Computed values

At the GGA-PBEsol level, trigonal Hf2SnO6 (P-3m1) (at 2.5 GPa) shows a volume per atom of 11 A^3/atom.

According to SevenNet-0 (machine-learned potential), rock-salt hafnium mononitride (uniaxial strain ∥ [001]: -1%) has a volume per atom of 12 A^3/atom. Experimentally, unstrained HfN (Fm-3m) has a volume of 11.53 Å³/atom (diffraction).

At the TPSS level, rhombohedral ordered Ge0.5Si5.5C (R3m) (-2.4% biaxial strain parallel to (0001)) shows a near-Fermi-level density of states (DOS, window half-width ≈ 0.4 eV) of 0.143 states/eV per atom.

According to HSE, orthorhombic KBiHf2O6 (Amm2) has a calculated direct gap E_g,dir of 5.153 eV.

According to GGA-PBEsol, monoclinic Pt2VPdGe2Si2 (Pm) has a mean bond length between the V site and its 6 nearest neighbours of 2.488 Å.

At the GGA-PBE level, orthorhombic Cd2ZnS3 (Imm2) (remark: doubtful) shows an average high-frequency dielectric constant of 6.162 and a n_∞ (orientational average) of 2.482.

At the GGA-PBEsol level, monoclinic In2B2P3As (Pm) shows a mean bond length between the B site and its 4 nearest neighbours of 2.127 Å.

According to vdW-DF-cx, triclinic CuMnO2 (P-1) has a magnetic moment of 0.0 μB/atom.